Calculated properties

Calculations on TaNbRu5Co (Immm) (+3% uniaxial strain along [100]) with PBEsol yield a theoretical band gap of 0.0 eV. With PBE, we obtain for sigma-phase Ta2Al (at 7.5 GPa) a theoretical band gap of 0.0 eV. When Ta2Al (P42/mnm) at ambient pressure is measured, the band gap is 0 eV (metallic, no gap). With PBEsol, we obtain for MnFe2 (C2/m) a unit-cell parameter a of 7.716 Å, a b-axis lattice constant of 3.441 Å, a cell length c of 2.450 Å, a volumetric mass density of 8.911 g cm⁻³, a ⟨d_NN⟩ of 2.415 Å and a conventional-cell β of 107.3 deg. Calculations on CaF2-type NiSi2 (+2% biaxial strain in the (001) plane) with GFN1-xTB (tight binding) yield a volume of 15 Å3/atom. When unstrained NiSi2 (Fm-3m) is measured, the volume is 13.17 Å³/atom (diffraction).